{"compound": "tetragonal Si3TiV4", "space_group": "I4/mcm", "system": "ε_biax = -1.5% in the (001) plane", "method": "DFT-LDA", "remark": "doubtful: the average over energy may be far from the value at the Fermi level itself, and can even change the other way", "density of states N(E) averaged over approximately EF ± 0.4 eV [states/eV per atom]": 0.864}
{"compound": "triclinic Cl5O4Re2", "space_group": "P1", "method": "DFT-LDA", "remark": "doubtful: it includes the strain energy of another functional's geometry", "ΔEf [eV per atom]": -1.31}
{"compound": "CaIrO3-type Ga2O3", "space_group": "Cmcm", "measured": "Ga2O3 (C2/m): formation enthalpy -1089 kJ/mol (298.15 K)", "method": "r2SCAN+D3(BJ)", "remark": "doubtful: it includes the strain energy of another functional's geometry", "ΔEf [eV per atom]": -1.86}
{"compound": "rhombohedral C5Si2TiV2", "space_group": "R3m", "system": "with the lattice vectors of TiMo2Si2C5", "method": "MS2", "net magnetic moment μ [μ_B/atom]": 0.05}
{"compound": "cubic FeNi7", "space_group": "Fm-3m", "method": "EAM (force field)", "bulk modulus K [GPa]": 171}
{"compound": "monoclinic HfO8TiV2", "space_group": "P2", "method": "DFT (PBE)", "density of states N(E) averaged over approximately EF ± 0.4 eV [states/eV per atom]": 0.384, "DOS spin polarization near EF [%]": 97.38, "largest on-site spin moment [μB]": 0.865}
{"compound": "hexagonal MoS4V", "space_group": "P-6m2", "method": "LAK", "net magnetic moment μ [μ_B/atom]": 0.16}
{"compound": "GeSiO4", "space_group": "C2", "system": "-1.5% uniaxial strain along [001], other dimensions held", "method": "PBE+D3(BJ)", "remark": "doubtful", "harmonic average of the effective mass of holes over crystal directions [mₑ]": 3.914}
{"compound": "Ga2BAs3", "space_group": "P3m1", "system": "+3.6% biaxial strain in the (10-10) plane", "method": "PBE+D3", "average volume per atom [Å^3/atom]": 21.3}
{"compound": "trigonal LaLuO3", "space_group": "P3m1", "system": "ε_biax = +1% in the (0001) plane", "method": "WC", "average volume per atom [Å^3/atom]": 14.4}
{"compound": "tetragonal Mg4SeTe3", "space_group": "P-4m2", "method": "DFT (PBEsol)", "ΔEf [eV per atom]": -0.91}
{"compound": "orthorhombic FeNi3Si8", "space_group": "Cmmm", "method": "PET-OMat-S (machine-learned potential)", "bulk modulus K [GPa]": 147}
{"compound": "ZrGeSi2O8", "space_group": "C2/m", "system": "+0.8% biaxial strain in the (001) plane", "method": "GW (G0W0@PBE)", "theoretical energy gap [eV]": 4.93}
{"compound": "La2Co3", "space_group": "Cmce", "system": "-1% biaxial strain in the (001) plane", "measured": "unstrained La2Co3 (Cmce): ordered moment 0.35 μB (powder, for Co, neutron diffraction)", "method": "DFT (PBE)", "density of states N(E) averaged over approximately EF ± 0.2 eV [states/eV per atom]": 0.941, "DOS spin polarization near EF [%]": -27.29, "largest on-site spin moment [μB]": 0.944, "strain energy per atom [meV/atom]": 0.704, "average in-plane stress (σxx + σyy)/2 (tensile > 0) [GPa]": -0.574}
{"compound": "tetragonal perovskite BaO3Ti", "measured": "band gap 3.2 eV (undoped)", "method": "HSE06 hybrid DFT", "theoretical energy gap [eV]": 3.21}
{"compound": "tetragonal AsLi2NPb", "space_group": "P4/mmm", "system": "ε_biax = +1% in the (001) plane, all other strains zero", "method": "DFT-LDA", "density of states N(E) averaged over approximately EF ± 0.2 eV [states/eV per atom]": 0.519, "strain energy per atom [meV/atom]": 1.716, "average in-plane stress (σxx + σyy)/2 (tensile > 0) [GPa]": 1.718}
{"compound": "TaS2", "system": "sheet", "method": "DFT (PBEsol)", "remark": "without LO-TO splitting", "ω_max(Γ) [cm⁻¹]": 393}
{"compound": "monoclinic As2H2Ni2O10Pb", "space_group": "C2/m", "method": "r2SCAN meta-GGA", "remark": "not the ground state", "largest on-site spin moment [μB]": 0.948}
{"compound": "NaP", "space_group": "P4/mmm", "method": "MACE-MPA-0 (machine-learned potential)", "lowest zone-center optical phonon frequency (negative if imaginary) [cm⁻¹]": 121.3}
{"compound": "cubic LiLu4S8Sc", "space_group": "F-43m", "system": "with the lattice vectors of LiLu4AlS8", "method": "DFT (PBEsol)", "electron band mass [mₑ]": 0.48}
{"compound": "tetragonal BaTe2", "space_group": "I4/mcm", "method": "DFT (PBE)", "average volume per atom [Å^3/atom]": 39.8}
{"compound": "tetragonal BiHfLiO6Zr", "space_group": "I-4", "method": "DFT (PBE)", "theoretical energy gap [eV]": 2.26}
{"compound": "trigonal O9Sn2Sr3Zr", "space_group": "P-3m1", "method": "r2SCAN meta-GGA", "average volume per atom [Å^3/atom]": 13.7}
{"compound": "orthorhombic O2PdZn", "space_group": "Pmna", "system": "ε_biax = +2% in the (010) plane, all other strains zero", "method": "DFT (PBE)", "mean nearest-neighbor separation [Å]": 2.061, "smallest first-neighbour distance of zinc [Å]": 2.074, "longest Zn–X distance (X = first-shell neighbor) [Å]": 2.074}
{"compound": "tetragonal AgCr3N", "space_group": "P-4m2", "method": "PET-OMat-S (machine-learned potential)", "remark": "doubtful", "average volume per atom [Å^3/atom]": 11.8}
{"compound": "cubic AlBiO6Sr2", "space_group": "Fm-3m", "system": "with the lattice vectors of Sr2AlTaO6", "method": "DFT (PBE)", "theoretical minimum vertical band gap [eV]": 0.585}
{"compound": "trigonal PtSe4Zr", "space_group": "P-3m1", "system": "ε_biax = +1.6% in the (0001) plane", "method": "WC", "density of states N(E) averaged over approximately EF ± 0.2 eV [states/eV per atom]": 0.184}
{"compound": "trigonal NTaW", "space_group": "P3m1", "method": "PET-OMAD-S (machine-learned potential)", "remark": "without LO-TO splitting", "ω_max(Γ) [cm⁻¹]": 561}
{"compound": "NaLaTi2O6", "space_group": "P4/mmm", "method": "MS2", "remark": "doubtful: it includes the strain energy of another functional's geometry", "ΔEf [eV per atom]": -3.13}
{"compound": "monoclinic C2Si3Sn5", "space_group": "Cm", "method": "DFT (PBE)", "ΔEf [eV per atom]": 0.44}
{"compound": "rhombohedral Ag", "space_group": "R-3m", "method": "DFT-LDA", "density of states N(E) averaged over approximately EF ± 0.2 eV [states/eV per atom]": 0.274, "Fermi-surface average of vF [10⁵ m/s]": 13.20}
{"compound": "tetragonal CuMnSb", "space_group": "I-4m2", "system": "+1% [001] uniaxial strain", "method": "PET-OMat-S (machine-learned potential)", "average volume per atom [Å^3/atom]": 19.0}